Computed values

SevenNet-l3i5 (machine-learned potential) predicts that trigonal LiBSe₂ (P3m1, No. 156) has a K0 of 48 GPa.
PET-MAD-S 1.6+D3(BJ) (machine-learned potential) gives monoclinic HfSnTe₂Se₂ (C2, No. 5) a K0 of 15 GPa.
PET-MAD-S 1.6 (machine-learned potential) gives TaTiRe2 (P2/m) a K0 of 196 GPa.
MEAM (force field) gives cubic Mn₃Co₅ (Im3̄m, No. 229) a K0 of 183 GPa.
SevenNet-0 (machine-learned potential) gives orthorhombic BiNbO₄ (Cmmm, No. 65) a K0 of 152 GPa.
DFT (PBE) predicts that InN (F-43m) has a K0 of 121 GPa. Experiment gives InN (wurtzite, P63mc) a bulk modulus of 139 GPa (from measured elastic constants).
PET-OMat-S (machine-learned potential) gives trigonal Sn₅Ge₂Si₅ (P3m1, No. 156) a K0 of 50 GPa.
r2SCAN meta-GGA gives glaserite-type K₃NaSe₂O₈ (P3̄m1, No. 164) a K0 of 34 GPa.
PET-MAD-S 1.6 (machine-learned potential) predicts that trigonal Na₂LiClBr₂ (P3m1, No. 156) has a K0 of 25 GPa.
r2SCAN meta-GGA gives tetragonal GaBAs₂ (P4̄m2, No. 115) (fixed GaBP₂ cell) a K0 of 171 GPa.
MACE-MPA-0 (machine-learned potential) predicts that rhombohedral Fe₂Co₄InSi (R3̄m, No. 166) has a K0 of 191 GPa.
r2SCAN meta-GGA gives trigonal TlAlPAs (P3m1, No. 156) (fixed InAlPAs cell) a K0 of 75 GPa.
MACE-MPA-0 (machine-learned potential) predicts that cubic Ni₂Si (Fm3̄m, No. 225) (fixed Pd₂Si cell) has a K0 of 49 GPa. When unstrained Ni2Si (orthorhombic Pbnm, Pnma) is measured, the bulk modulus is 147 GPa (x-ray diffraction).
MACE-MPA-0 (machine-learned potential) predicts that trigonal In₃P₂As (P3m1, No. 156) has a K0 of 63 GPa.
r2SCAN meta-GGA predicts that KCrS2 (R-3m) has a K0 of 61 GPa.
PET-OMAD-S (machine-learned potential) gives hexagonal InP (P6₃/mmc, No. 194) a K0 of 76 GPa. In the lab, InP (F-43m) shows a bulk modulus of 71 GPa (from measured elastic constants).
MACE-MPA-0 (machine-learned potential) gives VMo2N3 (P-6m2) a K0 of 370 GPa.
PBE+D3(BJ) predicts that InTe (P63/mmc) has a K0 of 24 GPa. When InTe (I4/mcm) is measured, the bulk modulus is 28.7 GPa (high-pressure diffraction).
MACE-MPA-0 (machine-learned potential) predicts that trigonal HgZn₃S₃Se (P3m1, No. 156) has a K0 of 60 GPa.
SCAN gives rock-salt GaAs a K0 of 83 GPa. As measured, GaAs (phase not stated) has a bulk modulus of 75.5 GPa (298 K, cubic, from single-crystal elastic constants).
DFT (PBEsol) predicts that cubic Nb₄C₃N (Pm3̄m, No. 221) has a K0 of 325 GPa.
PET-OMat-S (machine-learned potential) gives ScRh3Co3P4 (Pm) a K0 of 198 GPa.
DFT-LDA predicts that C15 RbBi₂ has a K0 of 34 GPa.
PET-MAD-S 1.6 (machine-learned potential) gives cubic LiRhIn₂ (Fm3̄m, No. 225) a K0 of 96 GPa.
MS2 predicts that CsCl-type ScAl has a K0 of 81 GPa.
PET-OMAD-S (machine-learned potential) predicts that tetragonal CdAgCu₂ (P4/mmm, No. 123) has a K0 of 117 GPa.
SevenNet-0 (machine-learned potential) gives rhombohedral InGaNAs (R3m, No. 160) a K0 of 70 GPa.
MACE-MPA-0 (machine-learned potential) predicts that cubic CrN (remark: not the ground state) has a K0 of 146 GPa. Measurements on it find a bulk modulus of 257 GPa (powder, 300 K, synchrotron X-ray diffraction in a large-volume press).
PET-MAD-S 1.6 (machine-learned potential) predicts that Ga3Al2As4Sb (R3m) has a K0 of 61 GPa.
PET-OMat-S+D3(BJ) (machine-learned potential) predicts that monoclinic TaNb₂P₃ (Cm, No. 8) has a K0 of 204 GPa.
MACE-MPA-0 (machine-learned potential) gives half-Heusler ScPdSb a K0 of 96 GPa.
DFT (PBE) gives monoclinic ScGaAl₂N₄ (Pm, No. 6) a K0 of 169 GPa.